Task: estimate the LDA result for a sheet of BiGaSeTe2 (on the lattice of BiSbSeTe2).
Answer: electron affinity 4.55 eV

Q: What does PET-MAD-S 1.6 (machine-learned potential) give for CuInSe2 (P3m1)?
A: The shear modulus (VRH average) is 18.20 GPa, the Young's modulus E in the Hill approximation is 49.16 GPa, the elastic constant C11 is 88.12 GPa, the elastic constant C12 is 47.84 GPa, the elastic constant C13 is 29.65 GPa and the elastic constant C33 is 103.9 GPa.
As measured, CuInSe2 (I-42d) has a shear modulus of 21.81 GPa (polycrystal, 295 K, from pulse-echo speeds of sound) and a Young's modulus of 58.94 GPa (polycrystal, 295 K, from pulse-echo speeds of sound).

Task: estimate the MS2 result for an isolated sheet of Ge4S5Se3 (lattice fixed to that of Sn4S5Se3) (remark: doubtful).
Answer: electron affinity 5.88 eV

Task: estimate the MACE-MPA-0 (machine-learned potential) result for In2Sc4BN7 (Imm2).
Answer: formation enthalpy -0.78 eV atom⁻¹

Q: What does LDA give for SnGeS2 (Cm) (+1.5% equibiaxial strain in (001))?
A: The strain energy E_s is 1.888 meV atom⁻¹ and the average in-plane stress (tensile positive) is 1.055 GPa.

Task: estimate the vdW-DF2 result for a sheet of MnBi2Te4.
Answer: total magnetic moment per atom 0.71 μB/atom

Task: estimate the PBEsol result for Hf3GeO8 (Pmmm).
Answer: volume 10.2 A^3/atom

Task: estimate the PBEsol result for Cu3Au-type Ni3Mn (remark: doubtful).
Answer: Fermi velocity averaged over the Fermi surface 2.402 10⁵ m/s

Task: estimate the HSE06 result for aluminum orthotantalate (Pbcn) (-1% equibiaxial strain in (001)).
Answer: calculated E_g 4.89 eV

Q: What does SevenNet-l3i5 (machine-learned potential) give for CuIn5Se8 (F-43m)?
A: The isotropic aggregate V_P is 3.530 km/s, the transverse sound velocity v_t of the polycrystalline aggregate is 1.550 km/s and the Debye temperature Θ_D from the average sound velocity is 174.8 K.

Task: estimate the PBE result for Ga2NP (R3m).
Answer: density of states within about 0.2 eV of the Fermi energy 0.071 states/eV per atom

Q: What does r2SCAN give for HfZrGeSiO8 (I-4)?
A: The calculated E_g is 4.60 eV.

Q: What does GLLB-SC give for Cd2ZnCl6 (P-3m1) (remark: doubtful)?
A: The harmonic mean of the directional hole effective masses is 1.756 m0.

Q: What does r2SCAN give for Mo4S4Se3Te (Pm) (remark: doubtful: it includes the strain energy of another functional's geometry)?
A: The formation enthalpy is -0.82 eV atom⁻¹.

Q: What does PBEsol give for Sc2InGaO6 (R3) (-3.6% equibiaxial strain in (0001))?
A: The average in-plane stress (tensile positive) is -13.50 GPa.

Q: What does PBE give for ScBN2 (C2/m) (+1.2% equibiaxial strain in (001))?
A: The volume is 9.5 A^3/atom.

Task: estimate the PET-OMAD-S (machine-learned potential) result for PbWS4 (I41/a).
Answer: wavenumber of the lowest-lying optical phonon at the Brillouin zone centre (negative if imaginary) 32.35 cm-1

Task: estimate the HSE06@PBE result for GeSi5 (C2/m).
Answer: calculated lowest direct band-gap energy E_dir 1.051 eV

Task: estimate the r2SCAN result for B2 HfRu (Pm-3m) (-3% equibiaxial strain in (110)) (remark: without LO-TO splitting).
Answer: maximum zone-center phonon frequency (no LO-TO splitting) 197 cm-1

Task: estimate the revPBE+D3(BJ) result for sinoite (disilicon dinitride oxide).
Answer: m_e* 0.47 m0

Task: estimate the GLLB-SC result for Zn4S2SeTe (P3m1) (P3m1 order with 20% unlike pairs).
Answer: calculated E_g 0.96 eV

Task: estimate the PBE result for γ-TiAl (P4/mmm).
Answer: volume 16.2 A^3/atom

Task: estimate the PBEsol result for Na3Cr3GeO8 (P2/m) ([010] axis strained uniaxially by +2%).
Answer: lattice parameter a 4.989 Å, unit cell dimension b 6.010 Å, c-axis length 5.683 Å, calculated density 4.364 g/cm³, nearest-neighbor distance averaged over all atoms 2.035 Å and shortest Cr–X distance (X in the first shell) 1.992 Å

Task: estimate the LDA (VWN) result for HfW3O8 (Immm).
Answer: density of states within about 0.4 eV of the Fermi energy 0.372 states/eV per atom